| crystal | space group | system | experimental value | method | remark | result |
|---|---|---|---|---|---|---|
| 2H-molybdenum ditelluride | P6_3/mmc | - | thermal conductivity = 19 W/(m K) (single crystal, in the basal plane, 300 K, beam-offset TDTR), thermal conductivity = 2.5 W/(m K) (single crystal, along c, 300 K, TDTR) | r²SCAN+D4 | - | lattice thermal conductivity along a at 300 K by the Boltzmann equation in r2SCAN 26.61 W/(m K); lattice thermal conductivity along b at 300 K by the Boltzmann equation in r2SCAN 26.61 W/(m K); lattice thermal conductivity along c at 300 K by the Boltzmann equation in r2SCAN 2.01 W/(m K); share of the heat-carrying phonons' scattering that is by four-phonon collisions at 300 K by the Boltzmann equation in r2SCAN 2.9 %; free path beyond which half of the heat is carried at 300 K by the Boltzmann equation in r2SCAN 102.4 nm; mean lattice thermal conductivity with one isotope of each element at 300 K by the Boltzmann equation in r2SCAN 19.66 W/(m K) |
| Cu2O | Pn-3m | - | volume = 12.97 Å³/atom (diffraction) | r²SCAN+rVV10 | - | volume 13 Å³ per atom |
| cubic Ba2YFeO6 (barium yttrium iron oxide) | Fm-3m | - | - | r²SCAN+U | - | formation energy -2.7 eV per atom |
| SrBiCoTiO6 | P4mm | - | - | r²SCAN | - | theoretical band gap 1.1 eV |
| monoclinic ordered GeSiI0.5Br0.5 | P2/m | - | - | rev-vdW-DF2 | - | volume 27 Å³ per atom |
| cubic SiB4P3 | P-43m | spin-orbit: if heavy | - | linear response in r²SCAN | - | electron-phonon coupling λ 0.55 |
| pyrite-type zinc diselenide | - | - | - | r²SCAN+rVV10 | - | formation energy -0.4 eV per atom |
| tetragonal CuCdAuSiTe4 | I-4 | temperature: 300, bands: hse06, carriers: electrons, doping: 19 | - | r²SCAN's bands fitted to HSE06's (with spin-orbit coupling) | - | band gap of the bands used, in HSE06 with spin-orbit coupling 1.03 eV |
| MgZr2N3 | C2/c | - | - | r²SCAN | - | magnetic moment 0.0 μB per atom |
| Li2La2Pr4Ga | I4/mmm | - | - | r²SCAN | - | formation energy -0.1 eV per atom |
| hexagonal Ti3GaC2 (titanium gallium carbide) | P6_3/mmc | - | - | linear response in r²SCAN | - | electron-phonon coupling λ 0.23 |
| rhombohedral ZnAs2Br2 | R-3m | - | - | rev-vdW-DF2 | - | formation energy -0.5 eV per atom |
| hexagonal WSeS (tungsten sulfoselenide) | P-6 | - | - | r²SCAN+rVV10 | - | formation energy -0.7 eV per atom |
| orthorhombic Cs6Al4O8(O2) | Imm2 | - | - | r²SCAN | - | density 4.19 g/cm³; energy above competing phases 75 meV/atom; cohesive energy 4.72 eV/atom |
| Na2NbSe3 | C2/m | - | - | HSE06 | - | theoretical band gap 1.0 eV |
| rhombohedral Lu2W3O12 (lutetium tungstate) | R-3c | (01-12) surface | - | r²SCAN | - | surface energy 0.4 J/m² |
| monoclinic K2Ti2O5 (potassium dititanate) | C2/m | - | - | r²SCAN | - | volume 16 Å³ per atom |
| Mo3Al2Ge4 | C2 | - | - | r²SCAN | - | bulk modulus 178 GPa |
| TmHS | P-6m2 | - | - | HSE06 | 4f levels left out | theoretical band gap 2.4 eV |
| L10 MgIn | - | (112) surface | - | r²SCAN | - | work function 3.8 eV |
| wurtz-stannite Cu2CdSiS4 | - | temperature: 600, bands: hse06, doping: 21 | - | Boltzmann transport at a constant relaxation time (r²SCAN's bands fitted to HSE06's, with spin-orbit coupling) | - | peak power factor with holes at 600 K for 10 fs 32.6 μW/(cm K²); peak power factor with holes at 600 K for 10 fs along the best axis 53.1 μW/(cm K²); ratio of the best axis's peak power factor with holes at 600 K to the worst axis's at that doping 2.8 |
| monoclinic La2Si2P5H | P2_1 | temperature: 300 | - | r²SCAN | - | lattice thermal conductivity along c at 300 K by the Boltzmann equation in r2SCAN 2.95 W/(m K) |
| rhombohedral Mg2AlTaO6 (magnesium aluminum tantalum oxide) | R3 | - | - | HSE06 | - | formation energy -3.0 eV per atom |
| orthorhombic Sc5Si9 (scandium silicide) | Amm2 | - | - | PBEsol | - | shear modulus 59 GPa; Young's modulus 148 GPa |